Computed values

hybrid DFT (HSE06) run on trigonal CsMnInCl6 (cesium manganese indium chloride) [P312], (11-20) facet, 9.8-Å-thick slab finished: magnetic moment = 0.56 μB/atom
DFT (LDA) run on orthorhombic VPd5 intermetallic [Cmmm] finished: magnetic moment = 0.14 μB/atom
optB88-vdW run on B1 plutonium monoantimonide finished: magnetic moment = 2.50 μB/atom [measured: saturation moment per atom = 0.34 μB (single crystal, 5 K, SQUID magnetization)]
DFT (r2SCAN) run on tetragonal CoPt4Zn intermetallic [P4/mmm], (1 1 0) facet, 7.7-Å-thick slab finished: magnetic moment = 0.49 μB/atom
DFT (LDA) run on rhombohedral MnIr2Al4 intermetallic [R-3m], (0001) facet, 20.1-Å-thick slab finished: magnetic moment = 0.44 μB/atom
hybrid DFT (HSE06) run on Fe2Al intermetallic, (0001) surface slab, ~10 Å thick ({111} of the parent cubic lattice), outermost Fe replaced by Co finished: magnetic moment = 1.61 μB/atom
DFT (r2SCAN) run on Fe5Ni, (010) film, about 15 Å thick ({110} on the underlying cubic axes), with Ru for the outermost Fe (remark: doubtful: the result may owe much to the strain of another method's geometry) finished: magnetic moment = 1.92 μB/atom
DFT (r2SCAN) run on tetragonal BaFeSi3 (barium iron silicide) [I4mm], (1 0 0) facet, 10.6-Å-thick slab finished: magnetic moment = 0.36 μB/atom
DFT (r2SCAN) run on triclinic Co2Pd3Pt5Cu6 intermetallic [P1] finished: magnetic moment = 0.32 μB/atom
hybrid DFT (HSE06) run on tetragonal Pr2Fe2O3Se2 [I4/mmm] finished: magnetic moment = 1.33 μB/atom
PBEsol+SOC run on trigonal Li3CeAs2 (lithium cerium arsenide) [P-3m1] finished: magnetic moment = 0.15 μB/atom
DFT (PBEsol) run on tetragonal Ir3Co5 intermetallic [I-4m2] finished: magnetic moment = 0.80 μB/atom
PBEsol+U run on trigonal Ta2VO6 (tantalum vanadium oxide) [P-31m] finished: magnetic moment = 0.33 μB/atom
r2SCAN+rVV10 run on Co3Cu2 [R-3m] finished: magnetic moment = 1.06 μB/atom
hybrid DFT (HSE06) run on tetragonal Mn4RhCo3 intermetallic [I4/mmm] finished: magnetic moment = 2.57 μB/atom
DFT (PBEsol) run on tetragonal HfTaMnAu9 intermetallic [I4/mmm] finished: magnetic moment = 0.43 μB/atom